Calculated properties

DFT (LDA) gives V$_{3}$Zn (space group P4/mmm) a volume of 12.7 Å³ per atom.
DFT (LDA) predicts that AgAu$_{2}$TeSe$_{3}$Cl (space group Cm) (remark: doubtful: the gap is so narrow that the bands may be crossed or inverted) has a calculated smallest valence-to-conduction band gap at the same k-point of 0.396 eV.
DFT (r2SCAN) predicts that anatase hafnium dioxide (space group I4$_{1}$/amd) (pressure: 12 GPa) has a volume of 13.1 Å³ per atom. As measured, HfO2 (P21/c) at ambient pressure has a volume of 11.53 Å³/atom (diffraction).
r2SCAN+rVV10 predicts that 1T-niobium(IV) telluride has a mean density of states in a window of roughly ±0.2 eV centred on E$_{F}$ of 0.632 states/eV per atom and a mean Fermi speed of 4.534 10⁵ m/s.
hybrid DFT (HSE06) predicts that ordered CaIn$_{1.5}$Ga$_{0.5}$Te$_{4}$ (space group Pm) (remark: without LO-TO splitting) has a highest-frequency Γ mode without LO–TO splitting of 220 cm^-1.
DFT (r2SCAN) gives Mg$_{2}$Cd$_{3}$ZnS$_{6}$ (space group P$\bar{4}$m2) a volume of 23.4 Å³ per atom.
PET-OMAD-S (machine-learned potential) predicts that CdHg$_{5}$Se$_{3}$Te$_{3}$ (space group P3m1) has a lowest optical phonon frequency at Γ (imaginary shown as negative) of 13.94 cm^-1.
DFT (PBEsol) predicts that L12 Pt$_{3}$Ag has a mean density of states in a window of roughly ±0.2 eV centred on E$_{F}$ of 0.875 states/eV per atom, a direction-averaged ω$_{p}$ of 6.582 eV and a (ρλ)_avg over directions of 6.805 10⁻¹⁶ Ω m².
GW (G0W0@r2SCAN) predicts that MgZnCd2Te4 (space group Cm) (-3% biaxial strain in the (010) plane) has a calculated bandgap of 2.15 eV.
SOGGA predicts that CuLa2N2 (space group I4/mmm) has a volume of 16.7 Å³ per atom.
DFT (r2SCAN) gives MgCd2Se3 (space group P63mc) a unit-cell edge length a of 4.301 Å, a lattice parameter c of 20.98 Å, a density ρ of 4.802 g/cc and a ⟨d$_{NN}$⟩ of 2.617 Å.
DSH predicts that CaMgTl$_{2}$Br$_{3}$Cl$_{3}$ (space group P1) (remark: doubtful: the cells may differ in a second way, such as a distortion that only some of them made, so their differences needn't come from the stated change) has a calculated bandgap of 5.49 eV.
HSE12s gives PtAu$_{3}$ (space group Pm$\bar{3}$m) (in the unit cell of PtPd$_{3}$) a calculated bandgap of 0.00 eV.
DFT (PBEsol) gives CaFeO2 (space group P4/mmm) (on the lattice of CaCuO2) a net spin moment of 0.73 μ_B/atom.
DFT (r2SCAN) predicts that TaZrC$_{2}$ (space group Pmmn) has a mean density of states in a window of roughly ±0.2 eV centred on E$_{F}$ of 0.261 states/eV per atom.
rVV10 predicts that InSiTe$_{3}$ (space group P$\bar{3}$1m) (-1.6% uniaxial strain parallel to [1$\bar{1}$00]) (remark: without LO-TO splitting) has a highest-frequency Γ mode without LO–TO splitting of 455 cm^-1.